| Formula | Space group | Case | Theory | Remark | Cell volume per atom [Å³/atom] | expt. |
|---|---|---|---|---|---|---|
| Ga4CoMn3Y2 | #115 | - | PET-OMat-S (machine-learned potential) | not the ground state | 17.0 | - |
| BeMg3N2O | #123 | - | GGA-PBEsol | - | 10.2 | - |
| InSb3S2Te4 | Pm | +1% biaxial strain in the (001) plane | rev-vdW-DF2 | - | 30.1 | - |
| Ga3MoZr4 | #140 | - | GGA-PBEsol | - | 18.2 | - |
| Al12AuPtSr2 | #139 | - | r²SCAN | - | 20.2 | - |
| MgZrRuRh | P4/nmm | - | PET-MAD-S 1.6 (machine-learned potential) | - | 16.1 | - |
| cubic TiSrO3 | - | - | PBEsol+U | - | 11.9 | volume = 11.91 Å³/atom (diffraction) |
| ZnCu2GeS2Te2 | #5 | - | HSE | - | 22.8 | - |
| MgSr2BaTe4 | #2 | - | SevenNet-l3i5 (machine-learned potential) | - | 36.7 | - |
| Ni9PtCo2 | #123 | - | GGA-PBEsol | - | 10.8 | - |
| HoAs2O4I | #123 | - | r²SCAN | - | 15.5 | - |
| BeSe | #194 | under 6 GPa pressure | HISS | - | 13.8 | - |
| Zn3La4 | #148 | - | HISS | - | 28.3 | - |
| CsNa2SbSe4 | I-42m | - | DFT-LDA | - | 31.0 | - |
| Fe13Ga3 | Amm2 | at 10 GPa | r²SCAN | - | 11.4 | - |
| Al3Ag3Co2 | #123 | under 2.5 GPa pressure | r2SCAN+rVV10 | doubtful | 14.0 | - |
| Ga2AsP | Pmc21 | - | GAM | - | 22.7 | - |
| Ni6PtPd | #187 | spin polarization neglected | r2SCAN-L | - | 11.9 | - |
| SnCdAg2Se3Te | #8 | - | GGA-PBEsol | - | 28.5 | - |
| MgCdTe2 | P-4m2 | - | PBEsol+D3(BJ) | - | 33.1 | - |
| In3AlAs4 | R-3m | - | GGA-PBEsol | - | 21.5 | - |
| V4C3 | #166 | - | GGA-PBEsol | - | 9.5 | - |
| Ag3KRb2Sb2 | #166 | biaxially strained by -1% in the (10-10) plane | r²SCAN | - | 33.1 | - |
| tetragonal rutile SnO2 | - | - | PET-OMat-S (machine-learned potential) | - | 12.6 | volume = 11.92 Å³/atom (diffraction) |
| Al5InP3Sb3 | #156 | biaxially strained by -1.6% in the (0001) plane | r²SCAN | - | 25.0 | - |
| C2H7ClN4O5 | #14 | under 2 GPa pressure | DFT-LDA | - | 8.1 | - |
| SnZrPtSe6 | #162 | - | r2SCAN+rVV10 | - | 24.8 | - |
| ZnMgGe | #194 | - | r2SCAN+SOC | - | 18.6 | - |
| In2MgTe4 | #97 | under 4 GPa pressure | DFT-LDA | - | 28.0 | - |
| CdCu2SiSe4 | #31 | - | r²SCAN | - | 22.4 | - |
| Lu2NiIrAl4 | Amm2 | - | GGA-PBEsol | - | 17.3 | - |
| BaFeRhO6 | P312 | at 3 GPa | BLYP | doubtful | 14.4 | - |